In experiments on V2O5 (layered V2O5 (PDF 41-1426), Pmmn), the highest zone-centre phonon is 996 cm⁻¹ (powder, operando Raman spectroscopy). V$_2$O$_5$ (P4$_2$/m, No. 84) was studied in r2SCAN+U, harmonic, where its lowest q = 0 optical phonon wavenumber at the r2SCAN+U level (negative for an unstable mode) equals 90 cm^-1, its highest Γ-point phonon frequency without LO-TO splitting (r2SCAN+U) equals 1117 cm^-1, its minimum phonon frequency over cell-doubling q-points calculated with r2SCAN+U (negative values indicate imaginary modes) equals 57 cm^-1, its r2SCAN+U most negative phonon frequency (0 if no imaginary modes) equals 0 cm^-1, its highest lattice vibrational frequency from r2SCAN with a Hubbard U correction equals 1125 cm^-1 and its r²SCAN+U mean phonon frequency ⟨ω⟩ equals 422 cm^-1.
Within DFT (r2SCAN), Li$_9$Al$_{10}$O$_{19}$ (R3, No. 146) is found to have a K$_0$ of 146 GPa.
Experiment gives ZnSiP2 (I-42d) a hole mass of 0.4 m_e (300 K, Hall effect). Within HSE06 with spin-orbit coupling where it matters, averaged at 300 K, chalcopyrite ZnSiP$_2$ (I$\bar{4}$2d, No. 122) is found to have a HSE06 mean hole effective mass m$_h$* of 0.48 m_0.
Within r2SCAN+U, BaCr$_2$VO$_6$ (C2/m, No. 12) is found to have an average volume per atom of 12.4 Å³/atom.
Within DFT (r2SCAN), a (21$\bar{3}$1)-oriented surface of AlB2-type CaB$_2$ is found to have a surface energy σ of 0.93 J/m².
Within DFT (r2SCAN), ScCoB4 (Cmmm) is found to have an E$_{form}$ of -0.65 eV/atom.
Within hybrid DFT (HSE06), LaRh$_3$Te$_6$ (Cmc2$_1$, No. 36) (no spin) is found to have an E$_{form}$ of -0.88 eV/atom.
Within DFT (PBEsol), Nb$_3$Tc$_4$ZnSi (I4mm, No. 107) is found to have an average volume per atom of 14.8 Å³/atom.
fcc Cu was studied in linear response in r2SCAN, where its electron-phonon coupling strength from r²SCAN with any correction for spin-orbit interaction equals 0.13.
A (01$\bar{1}$5)-oriented surface of LiAu$_2$ (R$\bar{3}$m, No. 166) was studied in r2SCAN+rVV10, where its surface energy σ equals 1.05 J/m².
KLa$_2$Ga$_3$Ge$_5$As$_4$O$_2$ (Pm, No. 6) was studied in DFT (r2SCAN), where its highest principal lattice thermal conductivity (LTC) at 300 K from an r2SCAN phonon BTE calculation equals 8.22 W m⁻¹ K⁻¹.
Mg$_2$Ni$_9$Ga$_8$ (I4/m, No. 87) was studied in DFT (r2SCAN), where its unscreened plasma frequency ω$_p$ from the r²SCAN functional equals 4.82 eV, its r2SCAN square-wire resistivity ρ (w = 8 nm, T = 300 K) equals 24.5 μΩ·cm, its r2SCAN electron-phonon resistivity at 77 K in the Ziman approximation equals 3.25 μΩ·cm, its electron transport lifetime τ$_{tr}$ at 300 K (Drude model, r2SCAN) equals 11.4 fs, its r2SCAN phonon-limited TCR at 300 K equals 0.356 % per K and its resistivity anisotropy ρ$_{max}$/ρ$_{min}$ equals 1.31.